Calculated properties

## monoclinic Nb6C5(110) slab (No. 12), d_slab = 4.5 Å
DFT (PBE) results
remark: doubtful: it includes the strain energy of another functional's geometry
specific surface energy: 2.76 J/m2

## orthorhombic Cu2GeSe3 (Imm2), (100) surface, 4.0 Å film
r2SCAN meta-GGA results
CBM depth below vacuum: 4.18 eV

## Ti2Te2P (No. 166), 2D form, 1-layer
r2SCAN+rVV10 results
workfunction: 5.05 eV

## aluminum selenide (No. 9), Sb_Se center (site 1 of 3), Sb doping level: 16.7%
HSE03 results
remark: doubtful: a missing or small moment may come from starting with too little spin, or none
calculated maximum bandgap in the neighbourhood of the Fermi energy: 0.535 eV
calculated HOMO-LUMO gap: 0.000 eV
net magnetic moment of the simulation cell (spin only): 0.000 μB
maximum spin magnetic moment on a single atom: 0.000 μB
experimental value: undoped Al2Se3 (Cc): band gap 3.1 eV